GeO2, (001) film, about 7 Å thick, with W for the outermost Ge
functional: PBEsol
vacuum work function: 3.66 eV

BiSbSe3 in R3m, 2D sheet, 3 layers thick
functional: HSE06
remark: doubtful
ionisation energy: 5.46 eV

Nb2SC MAX phase in P6_3/mmc, N_{C} center, substitution level 1/8
functional: PBEsol
density of states N(E) averaged over approximately E_F ± 0.4 eV: 0.467 states/eV per atom

zinc-blende GaP in F-43m, (110) surface, 7.7 Å film
functional: PBEsol
ionisation energy: 5.35 eV
experiment: ionisation energy 6.01 eV ((110) face)